DFT results

BaSr₃S₄ (P4/mmm, no. 123), at 2 GPa
functional: hybrid DFT (HSE06)
unit-cell parameter a: 4.292 Å
cell parameter along the c axis: 12.11 Å
D_calc: 3.934 g/cm3
nearest-neighbor distance averaged over all atoms: 2.979 Å
mean distance d_avg of the 6 nearest atoms from the Sr site: 3.023 Å

WMoAl2 (Pm)
functional: RPA@r2SCAN
formation enthalpy: -0.08 eV atom⁻¹

MoW₃ (Immm, no. 71), +1% biaxial strain in the (010) plane
functional: DFT (r2SCAN)
unit-cell parameter a: 3.195 Å
b: 4.439 Å
cell parameter along the c axis: 9.043 Å
D_calc: 16.77 g/cm3
nearest-neighbor distance averaged over all atoms: 2.735 Å
minimum first-shell distance around Mo: 2.735 Å

CaIn₂Ge₂ (P3̄m1, no. 164)
functional: optB88-vdW
formation enthalpy: -0.30 eV atom⁻¹

WNbSi₄ (P4/nmm, no. 129)
functional: DFT (PBEsol)
remark: without LO-TO splitting
highest-frequency Γ mode without LO–TO splitting: 426 cm⁻¹

Sc3Tl2InSe6 (C2/m)
functional: r2SCAN+rVV10
m_h* (harmonic average over directions): 0.228 m_0

RbGaBrCl₂ (P1, no. 1)
functional: DFT (PBEsol)
formation enthalpy: -1.47 eV atom⁻¹

Ti₆PtAg (Pm3̄, no. 200)
functional: DFT (PBEsol)
theoretical band gap: 0.00 eV

ZnAsP (I2₁2₁2₁, no. 24)
functional: hybrid DFT (HSE06)
remark: without LO-TO splitting
highest-frequency Γ mode without LO–TO splitting: 395 cm⁻¹

Rb2PdCuF6 (Fm-3m)
functional: r2SCAN+rVV10
mean atomic volume: 14.4 Å3/atom

MgZrPtAg (F4̄3m, no. 216)
functional: DFT (r2SCAN)
bulk modulus: 132 GPa

KCd2InTe2Se2 (Fmm2)
functional: r2SCAN+D3(BJ)-ATM
remark: doubtful: the cell and its end members may not have kept one structure
enthalpy of mixing ΔH_mix from the I4̄2m end members KCd₂InSe₄ and KCd₂InTe₄: -9.999 meV/atom

CsMg₄P₃ (P4/mmm, no. 123)
functional: rSCAN
mean atomic volume: 25.1 Å3/atom

In₄GaSb₅ (Imm2, no. 44), +2.4% biaxial strain in the (001) plane
functional: DFT (LDA)
mean atomic volume: 33.2 Å3/atom

InS (Pnnm, no. 58), +1.6% biaxial strain in the (001) plane
functional: PBE0-1/3
remark: doubtful: the result may owe much to the strain of another method's geometry
theoretical band gap: 3.36 eV
expt.: unstrained InS (orthorhombic, Pnnm): band gap = 2.11 eV (single crystal, 10 K, optical absorption)

Ba₄SiGeO₈ (Pmn2₁, no. 31), at 4 GPa
functional: hybrid DFT (HSE06)
unit-cell parameter a: 5.770 Å
b: 7.458 Å
cell parameter along the c axis: 10.21 Å
D_calc: 5.879 g/cm3
nearest-neighbor distance averaged over all atoms: 1.947 Å
minimum first-shell distance around Ge: 1.734 Å

LaTi₂Si₂N (I4/mmm, no. 139), on the lattice of LaRu2Si2N
functional: DFT (r2SCAN)
direction-averaged Drude plasma frequency: 3.448 eV
in-plane Drude plasma frequency: 3.177 eV
ω_p ∥ c: 3.935 eV
product of resistivity and electron mean free path, averaged over directions: 11.10 10⁻¹⁶ Ω m²
in-plane ρλ product: 13.18 10⁻¹⁶ Ω m²
product of resistivity and electron mean free path along the c direction: 8.436 10⁻¹⁶ Ω m²

MgSc₂ZrO (P4/mmm, no. 123)
functional: DFT (r2SCAN)
remark: without LO-TO splitting
highest-frequency Γ mode without LO–TO splitting: 454 cm⁻¹

Ba₂Ga₂TaNbO₁₀ (P1̄, no. 2)
functional: DFT (PBEsol)
m_e*: 0.84 m_0

RbHgF (P4/nmm, no. 129)
functional: DFT (r2SCAN)
D_calc: 6.350 g/cm3
nearest-neighbor distance averaged over all atoms: 2.838 Å
unit-cell parameter a: 3.922 Å
cell parameter along the c axis: 10.37 Å
mean distance d_avg of the 5 nearest atoms from the Rb site: 2.774 Å

Sc₂AlGaW₂O₁₂ (P3̄, no. 147)
functional: hybrid DFT (HSE06)
theoretical E_g (direct): 4.133 eV

Y₃SbTe₂ (P3̄m1, no. 164)
functional: DFT (PBEsol)
second-order elastic constant C33: 87.63 GPa
second-order elastic constant C44: 56.46 GPa
direction-averaged Drude plasma frequency: 4.899 eV
in-plane Drude plasma frequency: 4.959 eV
ω_p ∥ c: 4.776 eV
product of resistivity and electron mean free path, averaged over directions: 15.31 10⁻¹⁶ Ω m²

Zr₃CN₂ (P6̄2m, no. 189)
functional: hybrid DFT (HSE06)
remark: doubtful: it includes the strain energy of another functional's geometry
formation enthalpy: -1.05 eV atom⁻¹

Pt₅Al (P6̄2m, no. 189)
functional: DFT (r2SCAN)
theoretical band gap: 0.00 eV

Ga₃AlP₃Sb (R3m, no. 160)
functional: DFT (r2SCAN)
lowest optical-branch frequency at the BZ center (negative for an imaginary mode): 49.78 cm⁻¹

full-Heusler TaFe₂Al, at 8 GPa
functional: TASK
theoretical band gap: 0.69 eV

CsNaHgS2 (I-4m2)
functional: PET-OMat-S (machine-learned potential)
bulk modulus: 20 GPa

HgSb₂Se₂Cl₂ (C2/m, no. 12), +2.4% biaxial strain in the (001) plane
functional: DFT (r2SCAN)
longest Se bond length in the first coordination shell: 2.807 Å
out-of-plane strain normal to (001): -2.282 %

Sn₂MnTe₄ (C2/m, no. 12)
functional: hybrid DFT (HSE06)
remark: doubtful: it relaxed to a cell whose proportions differ from the given one's by over 8%
mean atomic volume: 30.9 Å3/atom

KTaO3 (Amm2)
functional: DFT (r2SCAN)
highest phonon frequency at q = 0 for the cell used in the calculation: 929.3 cm⁻¹

LiBaAs (P-6m2)
functional: PET-MAD-S 1.6 (machine-learned potential)
formation enthalpy: -1.15 eV atom⁻¹

MoRuNi₂ (I4̄m2, no. 119)
functional: DFT (PBEsol)
bulk modulus: 279 GPa